Calculated properties

## Sr3MnFeO7 in I4mm, N substituting for O (next to 1 Fe and 1 Mn), 1 in 28
r2SCAN results
unit cell dimension a: 3.823 Å
lattice parameter c: 20.00 Å
average of the 2 shortest interatomic distances from the doping site: 1.884 Å
volume change per atom: 0.059 %

## AlVO₄ (aluminum orthovanadate) in Cmcm, no. 63
r2SCAN results
average volume per atom: 11 Å^3/atom

## Fe1 Ni7 in I4/mmm, no. 139
r2SCAN results
remark: doubtful: the average over energy may be far from the value at the Fermi level itself, and can even change the other way
spin polarization P close to the Fermi level: -68.90 %

## Ag1 C2 N2 Na1 in R3̄m, no. 166, Cd atom occupying an Ag lattice site, site fraction 1/4
r2SCAN+D3(BJ) results
remark: doubtful
calculated largest Eg near the Fermi energy: 2.110 eV

## Mo1 S2 Se2 W1 in P2/m, no. 10, 2D slab, 2 ML
PET-MAD-S 1.6+D3(BJ) (machine-learned potential) results
cleavage energy: 0.5 J m⁻²

## Ba1 Bi2 Mg2 in I4/mmm, no. 139
PBEsol results
polycrystalline shear modulus in the Voigt-Reuss-Hill approximation: 15.61 GPa
polycrystalline Young's modulus (Hill): 40.67 GPa
C11: 69.49 GPa
C12: 14.73 GPa
C13: 22.50 GPa
C33: 51.65 GPa

## Hf5 N6 Nb1 in R32, no. 155, Ti atom occupying a Hf lattice site (site 2 of 2), site fraction 1/20
optB88-vdW results
electronic DOS in a window of about ±0.4 eV centered on the Fermi energy: 0.297 states/eV per atom

## Ba3 Mn1 N3 in P6₃/m, no. 176, Sr atom occupying a Ba lattice site, site fraction 1/12
GAM results
electronic DOS in a window of about ±0.4 eV centered on the Fermi energy: 0.439 states/eV per atom
spin polarization P close to the Fermi level: 59.61 %
largest atomic spin magnetic moment: 1.280 Bohr magnetons

## Mo3 Nb2 Ta1 in Pmma, no. 51, (001)-oriented surface, t_film = 9.6 Å
HSE06 results
calculated band gap: 0.0 eV

## C5 Ta4 Ti1 in Immm, no. 71, (001)-oriented surface, t_film = 7.8 Å
GAM results
electronic DOS in a window of about ±0.2 eV centered on the Fermi energy: 0.354 states/eV per atom

## Mo1 Nb2 V1 in Fm3̄m, no. 225, (110)-oriented surface, t_film = 8.9 Å
PBEsol results
electronic DOS in a window of about ±0.2 eV centered on the Fermi energy: 1.170 states/eV per atom

## Bi1 O3 Sc1 in P2₁/c, no. 14, (001)-oriented surface, t_film = 11.3 Å
HSE06 results
calculated band gap: 4.1 eV

## NaScGe2O6 in C2/c, (001) surface, 5.3 Å film
r2SCAN+D3(BJ)-ATM results
EA: 3.5 eV

## β-zinc molybdenum oxide, Re atom occupying a Zn lattice site, site fraction 1/4
PBEsol results
calculated largest Eg near the Fermi energy: 1.686 eV
calculated energy separation between the highest filled and lowest empty states: 0.000 eV
experimental value: undoped ZnMoO4 (P2/c): band gap = 3.17 eV (powder, diffuse reflectance)

## C7 Hf5 Ti2 in C2/m, no. 12, neutral Hf vacancy (site 1 of 3), periodic cell with 42 atoms
r2SCAN+D3(BJ)-ATM+SOC results
electronic DOS in a window of about ±0.4 eV centered on the Fermi energy: 0.245 states/eV per atom

## Ca4 S1 Sb2 in I4̄2d, no. 122, neutral Sb vacancy, periodic cell with 28 atoms
HSE06 results
calculated largest Eg near the Fermi energy: 1.010 eV
calculated energy separation between the highest filled and lowest empty states: 0.000 eV